DFT results

1. cubic barium titanium oxide, at 4 GPa: MACE-MPA-0 (machine-learned potential) Voigt–Reuss–Hill shear modulus 113.2 GPa, polycrystalline Young's modulus (Hill) 283.5 GPa, elastic stiffness constant C11 317.0 GPa, elastic stiffness constant C12 126.9 GPa, elastic stiffness constant C44 127.3 GPa, Voigt-Reuss-Hill Poisson ratio ν_VRH 0.252 [experimental value: BaTiO3 (P4mm) at ambient pressure: shear modulus = 37 GPa (298 K); BaTiO3 (cubic, Pm-3m) at ambient pressure: Young's modulus = 120 GPa (ceramic, above Tc), C11 = 214 GPa, C12 = 140 GPa, C44 = 119 GPa; BaTiO3 (tetragonal, P4mm) at ambient pressure: Poisson's ratio = 0.332 (293 K, polycrystal average from single-crystal data)]
2. Ga4PAs2Sb (Pmm2): GFN1-xTB (tight binding) min. optical phonon freq. at Γ (imag. as negative) 38.54 1/cm
3. orthorhombic SnSi₂CGe₂ (Imm2), +1.6% uniaxial strain along [010]: PET-OMAD-S (machine-learned potential) volume per atom 19.1 Å³/atom
4. orthorhombic Na₅LiS₆ (Amm2), +1.6% biaxial strain in the (010) plane: GGA-PBEsol calculated bandgap 0.55 eV
5. trigonal ZrSiC₂ (P3m1): GGA-PBE (remark: doubtful) electron effective mass m* 0.74 m0
6. Ba2FeTaO6 (P4/mmm), -4.5% uniaxial strain along [110]: r²SCAN (remark: not the ground state) DOS within ~0.2 eV of EF 0.151 states/eV per atom, spin polarisation in the vicinity of the Fermi level -68.35 %, largest on-site spin moment 3.914 Bohr magnetons, E_strain 24.48 meV per atom, uniaxial stress σ (positive in tension) -12.48 GPa
7. rhombohedral MgCdO₂ (R3̄m), on the lattice of MgZnO2: r²SCAN nearest-neighbor distance averaged over all atoms 2.071 Å, avg. NN distance at the Cd site (6 neighbors) 2.230 Å
8. C (Fd-3m), +3.6% shear strain between [110] and [001]: r²SCAN E_strain 13.48 meV per atom, shear stress τ 21.18 GPa
9. K2CaC2O6 (R-3m), +4.5% uniaxial strain along [1-100], other dimensions held: GGA-PBEsol nearest-neighbor distance averaged over all atoms 1.670 Å, shortest center-to-vertex distance in the O coordination polyhedron 1.299 Å, largest O–ligand distance in the first coordination shell 1.300 Å
10. trigonal TiSn₃S₄Se₄ (P3m1), -0.75% biaxial strain in the (0001) plane: PBE+D3(BJ) length of lattice vector a 3.656 Å, unit-cell edge length c 23.79 Å, calculated density 5.114 g/cc, nearest-neighbor distance averaged over all atoms 2.595 Å, shortest center-to-vertex distance in the Se coordination polyhedron 2.610 Å, largest Se–ligand distance in the first coordination shell 2.683 Å
11. orthorhombic PbSe (lead(II) selenide) (Cmcm): r2SCAN+rVV10 calculated lowest direct bandgap 1.175 eV [experimental value: PbSe (rocksalt, Fm-3m): smallest direct gap = 0.29 eV (300 K)]
12. rhombohedral MgZrBi₂ (R3̄m), +1% uniaxial strain along [0001]: GGA-PBEsol volume per atom 26.9 Å³/atom
13. BiSbI6, sheet: r²SCAN E_vac − E_VBM 6.50 eV
14. AgCuS (Pnma), +0.5% uniaxial strain along [010]: WC calculated lowest direct bandgap 0.653 eV [experimental value: unstrained AgCuS (room-temperature orthorhombic (beta), Cmc21): band gap = 1.25 eV (powder, 300 K, diffuse reflectance)]
15. WMo3Te8 (Imm2): optB88-vdW (remark: doubtful) hole effective mass (harmonic mean over directions) 1.380 m0
16. orthorhombic W₂MoSi₆ (C222), +1% biaxial strain in the (001) plane: GGA-PBE length of lattice vector a 4.659 Å, lattice parameter b 8.078 Å, unit-cell edge length c 6.589 Å, calculated density 8.465 g/cc, nearest-neighbor distance averaged over all atoms 2.567 Å, shortest center-to-vertex distance in the W coordination polyhedron 2.583 Å